First-principles data

ZnAs₂O₄ [P2₁/c] was studied in HSE, where its theoretical minimum direct energy gap equals 5.03 eV.
Within r²SCAN+rVV10, ordered GeTe₀.₇₅S₀.₂₅ [R3m] is found to have a density of 5.62 g/cm^3, an energy relative to competing phases of 69 meV per atom and a cohesive energy E_c of 3.41 eV/atom.
Hg3Cd8OsSe12 [P1] was studied in HSE, where its theoretical band gap equals 0.09 eV.
Within r²SCAN, perovskite LaPdO₃ is found to have a density of 7.49 g/cm^3, an energy relative to competing phases of 41 meV per atom, a cohesive energy E_c of 5.46 eV/atom and a DOS at the Fermi level of 0.33 per eV per atom.
Within r²SCAN, ordered Hf₀.₅Ti₀.₅O₂ [P1̄] is found to have an incompressibility of 183 GPa. Experimentally, Hf0.5Ti0.5O2 (columbite-type (alpha-PbO2), disordered cations, Pbcn) has a bulk modulus of 147 GPa (ceramic, 300 K, high-pressure x-ray diffraction).
rock-salt SrO [Fm3̄m] was studied in G0W0 with spin-orbit coupling, where its theoretical band gap equals 5.60 eV. When it is measured, the band gap is 5.7 eV.
An interstitial Na atom in PtS₂ [P3̄m1] was studied in the study of a defect (r²SCAN+rVV10, against HSE06's band edges), where its defect formation enthalpy at mid-gap E_F under the growth conditions most favourable to the defect equals 0.95 eV and its formation energy of the interstitial with the Fermi level at midgap, referenced to the pure element equals -0.91 eV.
ordered W₀.₈₇₅Mo₀.₁₂₅Si₂O₆ [C2] was studied in r²SCAN+U, where its theoretical band gap equals 1.00 eV.
CaLaMnNbO₆ [Pc] was studied in r²SCAN, where its ΔH_f equals -3.10 eV/atom.
a (101̄0)-oriented In₂Ga₄O₉ surface [P3̄c1] was studied in GGA-PBEsol, where its E_surf equals 1.23 J m⁻².
Within r²SCAN, a (001)-oriented TiNbB₂ surface [Amm2] is found to have an E_surf of 2.72 J m⁻².
Ag₃Hg₂In₃Te₈ [P4̄] was studied in r²SCAN+rVV10, where its ΔH_f equals -0.28 eV/atom.
Within r²SCAN, a (121)-oriented FeGeSi₃₀ surface [P1] (spin polarization neglected) (remark: may be polar) is found to have an E_surf of 1.44 J m⁻².
a (201)-oriented Sm₂ErGa₂ surface [P4/mbm] was studied in r²SCAN, where its WF equals 3.50 eV.
Within a constant relaxation time in r²SCAN with spin-orbit coupling, Sc₈OsAu₂ [C2/m] (temperature: 300) is found to have an intrinsic (undoped) thermoelectric power at 300 K of 5 uV/K.
NdTa2O6F [Imma] was studied in r²SCAN+rVV10 (remark: 4f moments left out), where its net magnetization equals 0.00 μ_B/atom.